Ca₂Cu₂PAs in P6̄m2, +1.6% uniaxial strain along [1-100], other dimensions held by MACE-MPA-0 (machine-learned potential) (remark: without LO-TO splitting) → ω_max(Γ) 238 1/cm
Na3InP2O8 in C2/m by r²SCAN (remark: without LO-TO splitting) → ω_max(Γ) 1171 1/cm
B₂NP in I4̄2d by PET-MAD-S 1.6 (machine-learned potential) (remark: without LO-TO splitting) → ω_max(Γ) 937 1/cm
TiGeO4 in C2/m by r²SCAN (remark: without LO-TO splitting) → ω_max(Γ) 824 1/cm
KIBr2 in P63/mmc by HSE06 (remark: without LO-TO splitting) → ω_max(Γ) 208 1/cm
SiAsS in P1̄, -1.2% uniaxial strain along [100] by r2SCAN+D3(BJ) (remark: without LO-TO splitting) → ω_max(Γ) 545 1/cm
gamma-H₂CdO₂, +1% biaxial strain in the (001) plane by r²SCAN (remark: without LO-TO splitting) → ω_max(Γ) 3774 1/cm [experiment: unstrained H2CdO2 (P-3m1): highest zone-centre phonon 3607 cm⁻¹ (powder, infrared absorption)]
Sr₂Li₂AsPO₈ in Amm2 by MACE-MPA-0 (machine-learned potential) (remark: without LO-TO splitting) → ω_max(Γ) 1002 1/cm
CsOsF6 in R-3m by PBEsol+U (remark: without LO-TO splitting) → ω_max(Γ) 672 1/cm
LiC₂HO₂ in P1̄, +1.5% uniaxial strain along [100] by PBEsol (remark: without LO-TO splitting) → ω_max(Γ) 3088 1/cm
TiTaCu₂ in Fm3̄m by LDA (remark: without LO-TO splitting) → ω_max(Γ) 241 1/cm
MoSi2-type Zr₂Pd in I4/mmm by r²SCAN (remark: without LO-TO splitting) → ω_max(Γ) 231 1/cm
KNa₂Au₃P₂ in R3̄m by PET-MAD-S 1.6 (machine-learned potential) (remark: without LO-TO splitting) → ω_max(Γ) 342 1/cm
CdI2-type titanium ditelluride, +1.5% uniaxial strain along [1-100] by r2SCAN+D3(BJ) (remark: without LO-TO splitting) → ω_max(Γ) 271 1/cm
LiVPd2 in P4/mmm by PET-OMAD-S (machine-learned potential) (remark: without LO-TO splitting) → ω_max(Γ) 417 1/cm
ZrTiTe₆ in Pm by rVV10 (remark: without LO-TO splitting) → ω_max(Γ) 234 1/cm
silica in P6₃22 by HSE06 (remark: without LO-TO splitting) → ω_max(Γ) 1271 1/cm [experiment: SiO2 (P42/mnm): highest zone-centre phonon 966.2 cm⁻¹ (Raman)]
Ga₅AlPBi₅ in P3m1 by PET-OMat-S (machine-learned potential) (remark: without LO-TO splitting) → ω_max(Γ) 301 1/cm
HgZn₃Se₃Te in Pmm2 by HISS (remark: without LO-TO splitting) → ω_max(Γ) 227 1/cm
Lu₂AsBi in R3̄m, on the lattice of La2AsBi by PBEsol (remark: without LO-TO splitting) → ω_max(Γ) 115 1/cm
ScAgSiSn in Pmmm by PET-OMat-S (machine-learned potential) (remark: without LO-TO splitting) → ω_max(Γ) 247 1/cm
HfIrSn in F4̄3m by optB88-vdW (remark: without LO-TO splitting) → ω_max(Γ) 152 1/cm
KAg₂PSe₄ in I4̄2m by PBEsol (remark: without LO-TO splitting) → ω_max(Γ) 400 1/cm
Ta₃Ru in Immm by PBEsol (remark: without LO-TO splitting) → ω_max(Γ) 214 1/cm